DFT results

fluorite-type CoSi2 in Fm-3m, #225 | r2SCAN | cohesive energy: 5.08 eV atom⁻¹ [measured: cohesive energy 341.1 kcal/mol (latent heat of sublimation)]
rock-salt NaBr in Fm-3m | PET-OMat (a learned potential that was trained on PBE), at its own relaxed structure and not DFT's | ΔEf: -1.59 eV atom⁻¹ [measured: formation enthalpy -361 kJ/mol, or -1.87 eV/atom (cubic, 298 K)]
Ta5Ge3 in I4/mcm, #140 | PBEsol | ΔEf: -0.43 eV atom⁻¹
rock-salt SrSe in Fm-3m | revTPSS | a: 6.271 Å [measured: a = 6.246 Å (rock salt)]
YB4 in P4/mbm | vdW-DF3-opt2 | V/N: 10.0 A^3/atom [measured: volume 10.16 Å³/atom (diffraction)]
CaMgSi in Pnma, #62 | RPBE | a: 7.555 Å | unit cell dimension b: 4.471 Å | unit-cell edge length c: 8.412 Å [measured: a = 7.441, b = 4.41, c = 8.292 Å (100 K, diffraction, on the paper's own axes)]
C40 NbSi2 in P6222, #180 | RPBE | total magnetic moment per atom: 0.00 μ_B/atom
Gd(NO3)(OH)2 in P21, #4 | B3LYP | calculated smallest valence-to-conduction band separation at the same k-point: 5.96 eV
CdSiP2 in I-42d | revPBE+D3 | ΔEf: -0.17 eV atom⁻¹ [measured: formation enthalpy -108.8 kJ/mol, or -0.2819 eV/atom]
CaO | HSE06 | calculated energy band gap: 5.32 eV [measured: band gap 7.0 eV]
rock salt NbC in Fm-3m, #225 | vdW-DF-cx | longitudinal sound speed: 8.76 km s⁻¹ | transverse sound velocity vt: 5.22 km s⁻¹ | characteristic Debye temperature Θ: 766 K [measured: Debye temperature 742 K (from elastic constants, per gram-atom basis, average or preferred value)]
tetragonal Zn3P2, single point on the r2SCAN geometry | evGW0 | calculated smallest valence-to-conduction band separation at the same k-point: 1.29 eV [measured: band gap 1.5 eV]
InAlP2 in I-42d | HSEsol | V/N: 22.4 A^3/atom
Mn5Si3O12 in Ia-3d, #230 | RPBE | total magnetic moment per atom: 0.15 μ_B/atom
C15 LaRu2 | r2SCANh | total magnetic moment per atom: 0.64 μ_B/atom
antifluorite Mg2Ge in Fm-3m | BLYP | longitudinal sound speed: 5.79 km s⁻¹ | transverse sound velocity vt: 3.70 km s⁻¹ | characteristic Debye temperature Θ: 428 K [measured: Debye temperature 363 K (300 K)]
URu2Si2 in I4/mmm, #139 | r2SCAN (remark: without LO-TO splitting) | highest-frequency Γ mode without LO–TO splitting: 416 cm-1 [measured: highest zone-centre phonon 434 cm⁻¹ (body-centred tetragonal, single crystal, 300 K, Raman scattering)]
YbCl2 in Pbca, #61 | r2SCAN-L | a: 6.647 Å | unit cell dimension b: 12.971 Å | unit-cell edge length c: 6.891 Å [measured: a = 6.7, b = 13.18, c = 6.96 Å (diffraction, on the paper's own axes)]
rock salt CoO | PBEsol | ΔEf: -0.65 eV atom⁻¹ [measured: formation enthalpy -240 kJ/mol (298 K)]
full-Heusler Pd2MnSn | HSEsol | total magnetic moment per atom: 1.14 μ_B/atom [measured: saturation moment per atom 1.05 μB (ground state)]
GdAl2 in Fd-3m, #227 | B3LYP | c33: 160 GPa | c44: 50.6 GPa | c66: 50.6 GPa [measured: C44 64.61 GPa (4 K, measured elastic constants)]
Y3Sc2Al3O12 in Ia-3d | SCAN | ΔEf: -3.75 eV atom⁻¹
γ-Ge3N4, single point on the r2SCAN geometry | mTASK | calculated energy band gap: 3.18 eV
HoCoO3 in Pnma, #62 | HSE06+D3 | V/N: 9.8 A^3/atom [measured: volume 10.27 Å³/atom (diffraction)]